First-principles data

1. ZnAu₂GeS₄ (I4̄2m, no. 121): rev-vdW-DF2 (remark: without LO-TO splitting) ω$_{max}$(Γ) 328 1/cm
2. Cs$_{2}$CaICl$_{3}$ (No. 71): HSE06 hybrid DFT (remark: doubtful) hole effective mass m$_{h}$* harmonically averaged over directions 1.771 m0
3. Nb$_{2}$GeC MAX phase: PET-OMat-S (machine-learned potential) (remark: without LO-TO splitting) ω$_{max}$(Γ) 597 1/cm
4. SnP$_{3}$ (No. 166): DFT (PBEsol) ΔH$_{f}$ -0.1 eV per atom
5. GaAl$_{3}$N$_{4}$ (No. 38), -1.5% biaxial strain in the (001) plane: HSE06 hybrid DFT calculated minimum direct band gap 4.561 eV [lab value: GaAl3N4 (alloy, P63mc): band gap = 5.2 eV (film, doped, 295 K, photoluminescence)]
6. CdLaAg2 (R-3m): PET-OMAD-S (machine-learned potential) ΔH$_{f}$ -0.2 eV per atom
7. SnO2 (Pbca), +0.5% biaxial strain in the (001) plane: rigid-ion Morse (force field) (remark: doubtful: this method may have relaxed the cell to another structure than the given one) lowest zone-center optical phonon frequency (negative if imaginary) 68.88 1/cm
8. AgGaSn$_{2}$ (No. 123): r2SCAN meta-GGA cell volume per atom 22 Å^3/atom